First-principles data

At the PBEsol level, AlTiY2O6 (space group No. 123) shows a formation energy of -3.19 eV/atom.

At the LDA level, murdochite-type MnNi6O8 (remark: not the ground state; doubtful: it includes the strain energy of another functional's geometry) shows a formation energy of -0.85 eV/atom.

According to SevenNet-l3i5 (machine-learned potential), Al2Cu3Rh3 (space group No. 166) has a formation energy of -0.32 eV/atom.

According to PBE+D3(BJ), SnHg2SrO5 (space group No. 156) has a formation energy of -1.03 eV/atom.

At the LDA level, TaLiO3 (space group No. 127) (remark: doubtful: it includes the strain energy of another functional's geometry) shows a formation energy of -2.92 eV/atom. Measurements on TaLiO3 (rhombohedral, R3c) find a formation enthalpy of -1416 kJ/mol (powder, 298 K, oxide melt solution calorimetry with thermochemical cycle).

According to PBE, MoTiN2 (space group No. 194) has a formation energy of -0.93 eV/atom.

At the PBE level, GeSi2O6 (space group No. 21) shows a formation energy of -2.23 eV/atom.

At the r2SCAN+D3(BJ) level, Li4AgCl5 (space group R-3m) (remark: doubtful: it includes the strain energy of another functional's geometry) shows a formation energy of -1.83 eV/atom.

According to PBE, VBiCa3O7 (space group No. 107) has a formation energy of -2.20 eV/atom.

At the PBE+U level, CrDyNaO4 (space group No. 67) shows a formation energy of -2.70 eV/atom.

According to LDA, FeSnGe (space group No. 46) (in the ferromagnetic phase) has a formation energy of 0.04 eV/atom.

According to PBEsol, Pb2SnTiO6 (space group P4/mmm) has a formation energy of -1.88 eV/atom.

At the MACE-MPA-0 (machine-learned potential) level, Cr3TaSi4 (space group No. 146) shows a formation energy of -0.29 eV/atom.

According to BLYP, ordered In0.5Al0.5N (space group No. 160) has a formation energy of -0.57 eV/atom.

According to PBE, Al16Co7Mn6 (space group No. 225) has a formation energy of -0.33 eV/atom.

At the r2SCAN level, TaK3O8 (space group No. 121) shows a formation energy of -1.60 eV/atom.

According to PBE, SnC3O8 (space group No. 156) has a formation energy of -0.74 eV/atom.

According to LDA, TaSi2C3 (space group No. 156) (remark: doubtful: it includes the strain energy of another functional's geometry) has a formation energy of 0.53 eV/atom.

At the rVV10 level, MnTiO4 (space group No. 65) (remark: doubtful: it includes the strain energy of another functional's geometry) shows a formation energy of -2.54 eV/atom.

According to PBEsol, InBTeF4 (space group No. 216) has a formation energy of -1.95 eV/atom.

At the LAK level, 1T-ZrSe2 (space group P-3m1) (remark: doubtful: it includes the strain energy of another functional's geometry) shows a formation energy of -1.48 eV/atom.

According to SevenNet-0 (machine-learned potential), CdGeN2 (space group No. 14) has a formation energy of 0.07 eV/atom.

At the PBE level, Cu4AuY (space group No. 216) shows a formation energy of -0.34 eV/atom.

At the PBE level, Zn2MnS3 (space group No. 119) (remark: doubtful: it includes the strain energy of another functional's geometry) shows a formation energy of -0.84 eV/atom.

According to PET-OMat-S+D3(BJ) (machine-learned potential), ZnPbI4 (space group No. 156) has a formation energy of -0.82 eV/atom.

According to WC, Sn4AuFe6 (space group No. 166) (remark: doubtful: it includes the strain energy of another functional's geometry) has a formation energy of 0.11 eV/atom.

At the MACE-MPA-0 (machine-learned potential) level, NiDySb (space group No. 216) shows a formation energy of -0.91 eV/atom.

According to TPSS, ordered Mg0.5Zn0.5O (space group No. 65) (remark: doubtful: it includes the strain energy of another functional's geometry) has a formation energy of -2.05 eV/atom.

At the PBEsol level, Ca2BaF6 (space group No. 164) shows a formation energy of -3.89 eV/atom.

According to PBE, ordered Ge0.75Si0.25 (space group No. 160) has a formation energy of 0.02 eV/atom.

At the PBE level, W3ZrSi2Ge2 (space group No. 25) (remark: doubtful: it includes the strain energy of another functional's geometry) shows a formation energy of -0.01 eV/atom.

At the MACE-MPA-0 (machine-learned potential) level, ordered MgZr0.5Ti0.5O3 (space group No. 225) shows a formation energy of -2.60 eV/atom.